Computed values

1. Pt2 S2 Se6 Sn1 Ti1 [Cm]: PET-OMat-S (machine-learned potential) (remark: doubtful: it includes the strain energy of another functional's geometry) ΔE_mix vs. C2/m SnPtSSe₃ and C2/m TiPtSSe₃ 19.18 meV/atom
2. monoclinic ZrO₂(010) surface [P2₁/c], 10.4 Å slab: vdW-DF-cx ionisation energy 3.50 eV
3. Li2Na5AgO4 [C2/m]: MACE-MPA-0 (machine-learned potential) bulk modulus B 40 GPa
4. As1 Br1 Zr1 [P3m1], 2D slab, 1 monolayer: r2SCAN (remark: doubtful: it includes the strain energy of another functional's geometry) formation energy from the elements -1.16 eV/atom
5. Co3 Si5 Zn1 [P3m1], neutral Si-on-Zn antisite defect, 36 atoms per supercell, pure elements as reference: PBE E_form -1.03 eV
6. Mg1 O3 Si1, (100)-oriented slab, roughly 12 angstroms thick, using the ordered phase's crystallographic axes, outermost oxygen atoms replaced by sulfur: PBE calculated direct band gap 2.545 eV
7. Sb2 Te3 [R3̄m], 2D slab, 3L: PBEsol+D3(BJ) conduction band minimum below the vacuum level 4.16 eV
8. ordered Sc₀.₅In₀.₅N [P4/mmm]: PBEsol isotropic shear modulus μ (Hill approximation) 121.0 GPa, aggregate Young's modulus Y (VRH) 300.5 GPa, elastic stiffness constant C11 382.6 GPa, elastic stiffness constant C12 82.69 GPa, elastic stiffness constant C13 127.6 GPa
9. Ga2 N1 P1(112̄0) surface [P3m1], 5.3 Å slab: PBE ionisation energy 5.41 eV
10. α-HgI2 [P42/nmc]: LDA calculated VBM–CBM gap 0.97 eV [observed: band gap 2.1 eV (tetragonal (red), single crystal)]
11. Hf2 O8 Ti1 Zr1 [P4̄2m], Ta on the Zr site, 1/4 substitution: PBEsol length of lattice vector a 5.039 Å, c 5.011 Å, average bond length at the dopant site (8 nearest neighbors) 2.153 Å, lattice volume change on a per-atom basis -0.559 %
12. In2 N1 P1 [P4̄m2], neutral P vacancy defect, calculated in a cell of 32 atoms: HSEsol (remark: doubtful: the moment doesn't fit the electron count, so bands are partly filled on this k-mesh) calculated ε(lowest unoccupied) − ε(highest occupied) 0.000 eV, M_tot per cell 0.503 μ_B, maximum site-projected spin moment 0.032 μ_B
13. FeB-type LaSi(010) surface, 4.0 Å slab: WC (remark: doubtful: it includes the strain energy of another functional's geometry) surface energy per unit area 1.09 J/m²
14. Al3 Ga1 Se1 Te3 [Immm]: LAK DOS near E_F (about ±0.4 eV) 0.348 states/eV per atom
15. N2 Sr2 Zn1 [I4/mmm], Y on the Sr site, 1/10 substitution: PBEsol (remark: doubtful) M_tot per cell 0.333 μ_B, maximum site-projected spin moment 0.027 μ_B
16. C1 In2 S1 [P3m1], neutral S-on-In antisite defect (4-fold site), calculated in a cell of 36 atoms: r2SCAN M_tot per cell 1 μ_B, maximum site-projected spin moment 0.141 μ_B
17. La1 Sb1 Te1(101) surface [P4/nmm], 7.9 Å slab: LDA (remark: doubtful: it includes the strain energy of another functional's geometry) surface energy per unit area 0.78 J/m²
18. Al1 As3 Ga1 In1 [Pm]: r2SCAN electron effective mass 0.07 m0
19. ordered Ga₀.₅Al₀.₅N [Pmn2₁]: PBE length of lattice vector a 3.171 Å, unit-cell parameter b 5.496 Å, c 5.135 Å, crystal density 4.628 g/cm3, avg. NN distance r_NN 1.915 Å, minimum interatomic distance 1.896 Å
20. 4H-SnS₂ [P6₃mc], 2D slab, 1 monolayer: HSE06@PBE ionisation energy 7.32 eV [observed: SnS2 (P-3m1): ionisation energy 6.44 eV (single crystal, 300 K, slight surface contamination, possible band bending, XPS)]
21. Cs1 H1 K2 Te1 [P4/mmm]: PBE+D3(BJ) calculated VBM–CBM gap 2.19 eV
22. zinc-blende GaP [F-43m], (110) surface, 17.3 Å film: PBEsol+D3(BJ) calculated direct band gap 1.608 eV [observed: bulk GaP (F-43m): smallest direct gap 2.78 eV (E0 end point of the alloy series)]
23. O1 Sn1 [Pmn2₁], 2D slab, 1 monolayer: PBE+D3(BJ) hole effective mass (harmonic mean over directions) 1.013 m0
24. Co2 Fe1 Ni1 [P4/mmm]: MACE-MPA-0 (machine-learned potential) bulk modulus B 175 GPa